Calculated properties

Compound; Symmetry; System; Method; Remark; Result; experimental value
monoclinic indium gallium nitride InGa5N6; No. 8; -1.5% biaxial strain in the (001) plane, other dimensions held; HSE06@PBE; -; theoretical minimum direct energy gap 2.647 eV; -
ZrMoTe4; P-6m2; -; r²SCAN+rVV10; -; mean atomic volume 28.3 Å3/atom; -
trigonal hafnium trichloride; No. 162; -; rev-vdW-DF2; -; mean atomic volume 23.3 Å3/atom; -
AgInClBr; Amm2; -1.5% uniaxial strain along [100], other dimensions held; DFT-LDA; -; theoretical minimum direct energy gap 1.641 eV; -
orthorhombic cobalt copper silicide CoCuSi2; No. 26; -; DFT (PBEsol); -; longest Si bond length in the first coordination shell 2.632 Å; -
IrBi2; P21/c; -; DFT (PBEsol); -; mean atomic volume 24.6 Å3/atom; -
monoclinic Mo2SSe2Te; No. 11; +1.2% biaxial strain in the (001) plane; HSE06@PBE; -; theoretical minimum direct energy gap 1.750 eV; -
HgTi3; Pm-3m; -; PBE+SOC; -; theoretical band gap Eg 0.00 eV; -
trigonal aluminum gallium nitride AlGa3N4; No. 156; -; AM05; -; effective mass of electrons 0.20 m₀; -
hexagonal zirconium molybdenum nitride ZrMoN2; No. 187; -; MACE-MPA-0 (machine-learned potential); -; "modulus of rigidity (Hill average) 120.1 GPa; Young's modulus (Voigt–Reuss–Hill average) 319.8 GPa; elastic stiffness coefficient c11 471.7 GPa; elastic stiffness coefficient c12 215.8 GPa; elastic stiffness coefficient c13 222.2 GPa; elastic stiffness coefficient c33 601.9 GPa"; -
monoclinic cadmium zinc tungsten oxide CdZnW2O8; No. 3; +1.5% biaxial strain in the (010) plane; DFT (PBEsol); -; "strain energy 3.373 meV/atom; mean biaxial stress (tension positive) 3.241 GPa"; -
hexagonal scandium aluminum arsenide ScAl2As3; No. 187; -; r2SCAN meta-GGA; doubtful: it includes the strain energy of another functional's geometry; E_form -0.67 eV per atom; -
orthorhombic Cs4HFCl2; No. 65; -; SevenNet-0 (machine-learned potential); -; E_form -1.63 eV per atom; -
trigonal zirconium chromium nitride ZrCrN2; No. 164; on the lattice of ZrMoN2; DFT (PBEsol); -; net magnetization 0.49 μ_B/atom; -
hexagonal intermetallic Pd8In3Sn; No. 187; at 12 GPa; DFT (PBE); -; mean atomic volume 16.0 Å3/atom; -
monoclinic SnSiGe2O8; No. 15; -; r2SCAN meta-GGA; -; "directionally averaged hole effective mass (harmonic mean) 1.351 m₀; energy relative to the P-1 ordering 0.071 meV/atom"; -
2H-aluminum phosphide; -; -; DFT (PBE); -; effective mass of electrons 0.33 m₀; -
trigonal indium scandium aluminum nitride In3ScAl2N6; No. 157; -; LAK; -; theoretical band gap Eg 1.94 eV; -
tetragonal hafnium titanium carbide Hf3TiC4; No. 123; -; DFT (PBE); -; theoretical band gap Eg 0.00 eV; -
orthorhombic intermetallic WMoIrPt; No. 25; -2% uniaxial strain along [001]; SCAN; doubtful; strain energy 10.56 meV/atom; -
ZrTiTe4; -; sheet, -1.5% biaxial strain in its plane; DFT (PBEsol); -; work function Φ 4.85 eV; -
cuprite cuprous oxide; -; +4.5% shear strain between [001] and [110]; DFT (PBE); -; theoretical band gap Eg 0.43 eV; unstrained Cu2O (Pn-3m): band gap 2.0 eV (0 K)
monoclinic dysprosium tantalate; No. 13; -; MACE-MPA-0 (machine-learned potential); not the ground state; mean atomic volume 12.6 Å3/atom; volume 12.36 Å³/atom (diffraction)
monoclinic hafnium tungsten oxide HfWO5; No. 6; -1% biaxial strain in the (001) plane; DFT (PBEsol); -; mean atomic volume 13.4 Å3/atom; -
AgCuAl2; P-6m2; +1% biaxial strain in the (10-10) plane; DFT (PBEsol); -; "near-Fermi-level density of states (DOS, window half-width ≈ 0.2 eV) 0.251 states/eV per atom; strain energy 2.026 meV/atom; mean biaxial stress (tension positive) 2.045 GPa"; -
orthorhombic lithium tin boride LiSn2B4; No. 38; -; rev-vdW-DF2; -; theoretical band gap Eg 0.00 eV; -
rhombohedral lanthanum yttrium chromium oxide LaYCr2O6; No. 146; at 7.5 GPa; RPBE; -; maximum spin magnetic moment on a single atom 2.597 μ_B; -
tetragonal Ge3Si; No. 115; -1% uniaxial strain along [001]; DFT (PBEsol); -; theoretical band gap Eg 0.25 eV; -
orthorhombic NbVO2Se2; No. 65; -; DFT (PBE); -; net magnetization 0.00 μ_B/atom; -
MgCdSnGeO6; R3; -; PBE0@PBE; -; theoretical minimum direct energy gap 4.002 eV; -
tetragonal Ge5SiN8; No. 82; +2% biaxial strain in the (001) plane; r2SCAN meta-GGA; -; effective mass of electrons 0.25 m₀; -
rhombohedral manganese tin nitride Mn3SnN; No. 166; -; DFT (PBE); -; mean atomic volume 12.7 Å3/atom; -